| Crystal | Space group | System | Theory | Remark | Result | experiment |
|---|---|---|---|---|---|---|
| cubic SnGe | #216 | - | DFT-LDA | - | volume 28 Å³/atom | - |
| cubic Sc3TiN4 | #221 | ε_[111] = +3%, uniaxial | DFT (PBE) | - | calculated band gap 0.0 eV | - |
| rock-salt LaSe | Fm-3m | - | WC | - | density of states within about 0.2 eV of the Fermi level 0.593 states/eV per atom; mean Fermi velocity 6.908 10⁵ m/s | - |
| tetragonal CoNiCu | #107 | ε_[110] = +1%, uniaxial | EAM (force field) | - | energy relative to the unstrained cell 0.381 meV/atom; uniaxial stress, positive in tension 1.093 GPa | - |
| monoclinic Hf2SiN4 | #9 | - | SevenNet-0 (machine-learned potential) | - | bulk modulus 169 GPa | - |
| rhombohedral CdGeBr6 | #146 | lattice parameters set to CdSnBr6 values | PBE+D3(BJ) | - | static dielectric constant 8 | - |
| Sn | Pm-3m | - | DFT (PBEsol) | - | Poisson's ratio (Hill average) 0.384 | Sn (I41/amd): Poisson's ratio = 0.36 |
| rhombohedral Ge3Si | #160 | - | GW (G0W0@PBE) | - | calculated smallest direct gap 0.843 eV | - |
| Ge2NI | - | sheet | DFT (PBE) | without LO-TO splitting | highest zone-center phonon 645 cm-1 | - |
| orthorhombic Mn2FeNi9 | #65 | -2% equibiaxial strain in (001) | MEAM (force field) | - | volume 11 Å³/atom | - |
| tetragonal MoTiTe4 | #123 | -0.75% equibiaxial strain in (001) | DFT (PBEsol) | - | volume 25 Å³/atom | - |
| trigonal Y3Al2InN6 | #157 | - | LAK | - | calculated band gap 1.8 eV | - |
| low quartz (silicon dioxide) | - | - | DFT (PBEsol) | - | energy relative to the C2/c structure -17.53 meV/atom | - |
| Hg4ZnSe5 | R3m | -1% uniaxial strain along [0001] | DFT (PBEsol) | - | lattice constant a 4.283 Å; lattice constant c 52.02 Å; density 7.610 g/cm³; mean distance to the nearest neighbour 2.588 Å; shortest distance from Zn to its first shell of neighbours 2.435 Å; longest distance from Zn to its first shell of neighbours 2.551 Å | - |
| hexagonal barium hydride chloride | #194 | lattice parameters set to SrHCl values | DFT (PBE) | without LO-TO splitting | highest zone-center phonon 1165 cm-1 | - |
| cubic RuNi2Al | #225 | - | DFT (PBEsol) | - | density 8.488 g/cm³; mean distance to the nearest neighbour 2.498 Å; lattice constant a 5.770 Å; mean distance from the Ru site to its 8 nearest neighbours 2.498 Å | - |
| beta-bismuth fluoride | - | -1% equibiaxial strain in (001) | DFT (PBEsol) | - | energy relative to the unstrained cell 1.280 meV/atom; mean in-plane stress, positive in tension -1.210 GPa | - |
| CoNiAl2 | Cmmm | -0.5% biaxial strain in the (001) plane | MEAM (force field) | doubtful: it relaxed to a cell whose proportions differ from the given one's by over 8% | volume 12 Å³/atom | - |
| monoclinic Fe3CoNi8 | #10 | +3% equibiaxial strain in (010) | DFT (PBE) | - | magnetic moment 1.2 μB/atom | - |
| tetragonal Sc3Ga2N5 | #139 | - | vdW-DF | - | calculated smallest direct gap 0.334 eV | - |
| PbHgSe2 | - | sheet, +1.5% biaxial strain in its plane | PBEsol+D3 | without LO-TO splitting | highest zone-center phonon 182 cm-1 | - |
| MgPbO2 | Amm2 | - | DFT (PBEsol) | - | longest distance from O to its first shell of neighbours 2.192 Å | - |
| hexagonal elemental mercury | #191 | - | r2SCAN+D3(BJ) | - | mean Fermi velocity 10.34 10⁵ m/s | - |
| Cd3Ga2SnO8 | Cm | +1% biaxial strain in the (100) plane | DFT (PBE) | - | lattice constant a 18.21 Å; lattice constant b 3.434 Å; lattice constant c 6.105 Å; density 6.344 g/cm³; mean distance to the nearest neighbour 2.053 Å; shortest distance from Cd to its first shell of neighbours 2.169 Å | - |